DFT results

According to r2SCAN+D4, P2O2Cl2F2 (space group P21/m, no. 11) has a formation energy of -1.9 eV/atom.

According to HSE06, KBeH3 (space group C2/m, no. 12) has an average volume per atom of 14 A^3/atom. In the lab, KBeH3 (P21/c) shows a volume of 16.82 Å³/atom (diffraction).

At the r²SCAN level, HfOS (space group P213) shows a bulk modulus B_0 of 151 GPa.

At the r2SCAN+rVV10 level, Cu2ZnSiTe4 (space group I-4, no. 82) shows a density ρ of 5.80 g/cm^3 and an E_coh of 3.31 eV/atom. Experimentally, Cu2ZnSiTe4 (stannite, I-42m) has a density of 5.77 g/cm³ (300 K, X-ray).

At the r²SCAN level, Cs2BiF6 (space group Fm-3m, no. 225) shows a modulus of rigidity (G) of 5 GPa and an elastic modulus (E) of 13 GPa.

According to HSE06+D3, ordered MgTe0.5Se0.5 (space group I-42d, no. 122) has a net magnetic moment μ of 0.0 μ_B/atom.

At the r²SCAN level, ThPtIn2 (space group Cmcm) shows a formation energy of -0.8 eV/atom.

According to r²SCAN, KZn4BiAs2 (space group R-3m) has a density ρ of 5.69 g/cm^3, an energy relative to the most stable decomposition products of 47 meV/atom, an E_coh of 2.11 eV/atom and a density of states at the Fermi level of 0.127 per eV per atom.

At the HSE06 level, KAs4O6Cl (space group P6/mmm) shows a calculated electronic band gap of 4.7 eV.

At the r²SCAN level, VGa (space group P4/mmm, no. 123) (no spin) shows a modulus of rigidity (G) of 72 GPa and an elastic modulus (E) of 188 GPa.

At the r²SCAN level, Mg2ScO2(BO3) (space group Pm) shows a formation energy of -3.1 eV/atom.

According to r²SCAN, LiMgGaF6 (space group P-31c, no. 163) has a bulk modulus B_0 of 97 GPa.

At the r²SCAN level, BPO4 (space group C2221) shows a density ρ of 2.86 g/cm^3, an energy relative to the most stable decomposition products of 16 meV/atom and an E_coh of 5.95 eV/atom. In the lab, BPO4 (high-cristobalite type, I-4) shows a density of 2.802 g/cm³ (X-ray density).

At the HSE06 level, TaIrSi (space group F-43m, no. 216) shows a calculated minimum vertical gap between the valence and conduction bands of 2.24 eV.

According to GGA-PBE, LuSF (space group R-3m, no. 166) has a bulk modulus B_0 of 81 GPa.

According to r²SCAN, β-thorium diarsenide has a modulus of rigidity (G) of 20 GPa and an elastic modulus (E) of 56 GPa.

At the HSEsol level, CuScSe2 (space group P3m1, no. 156) shows a calculated electronic band gap of 1.5 eV.

At the r2SCAN+rVV10 level, RuReBr2Cl4 (space group C2/m, no. 12) shows a net magnetic moment μ of 0.0 μ_B/atom.

At the r2SCAN+U level, MnTcO3 (space group Pnma, no. 62) shows a net magnetic moment μ of 0.0 μ_B/atom.

At the r2SCAN+rVV10 level, MnNi2BeP (space group P4/nmm) shows an average volume per atom of 11 A^3/atom.

At the GGA-PBE level, Sc2W3C5 (space group P63/mmc, no. 194) shows a modulus of rigidity (G) of 191.8 GPa and an elastic modulus (E) of 468 GPa.

At the r2SCAN+rVV10 level, KCdBr3 (space group R-3) shows a net magnetic moment μ of 0.0 μ_B/atom.

According to r²SCAN, copper manganite (space group Imma, no. 74) has an average volume per atom of 10 A^3/atom. Experiment gives CuMn2O4 (Fd-3m) a volume of 10.25 Å³/atom (diffraction).

At the r²SCAN level, Zr6Co2Cu (space group I4/mcm) (no spin) shows a density ρ of 7.30 g/cm^3, an E_coh of 5.41 eV/atom and a density of states at the Fermi level of 0.872 per eV per atom.